Computed values

bcc wolfram by LDA -> density of states within about 0.2 eV of the Fermi energy 0.482 states/eV per atom, mean carrier speed at the Fermi energy 8.040 10⁵ m/s
w-aluminium nitride, uniaxially strained by -0.8% along [11-20] by PET-MAD-S 1.6 (machine-learned potential) -> average volume per atom 10.4 Å³/atom; vs expt.: unstrained AlN (P63mc): volume = 10.43 Å³/atom (diffraction)
trigonal HfTaMoC<sub>3</sub> (#156) by PBEsol -> average volume per atom 11.0 Å³/atom
Al3In (I4/mmm), +1% biaxial strain in the (001) plane by RPBE (remark: doubtful: the k-mesh, or the interpolation on it, may be too coarse) -> E(ε) − E(0) 0.727 meV per atom, average of the two in-plane principal stresses (tension taken as positive) 0.292 GPa
monoclinic HfZr<sub>2</sub>GeO<sub>8</sub> (#8) by r²SCAN -> calculated direct band gap 4.254 eV
monoclinic CoNiCu (#5) by PBEsol -> lattice constant a 4.279 angstrom, b-axis length 7.427 angstrom, length of lattice vector c 4.274 angstrom, ρ 9.380 g cm⁻³, mean NN distance 2.440 angstrom, interaxial angle β in the conventional cell 109.2 deg
trigonal InAlN<sub>2</sub> (#156), uniaxially strained by +2% along [0001] by PBE+D3 -> calculated bandgap 0.72 eV; vs expt.: Al0.5In0.5N (alloy, wurtzite, P63mc): optical gap = 2.56 eV (film, sputtered on sapphire, degenerate n-type 10^20-10^21 cm-3, Burstein-Moss shifted)
monoclinic SnGa<sub>4</sub>Se<sub>7</sub> (#7), uniaxially strained by +1% along [001], zero transverse strain by PBEsol (remark: doubtful) -> hole effective mass m<sub>h</sub>* harmonically averaged over directions 1.416 m₀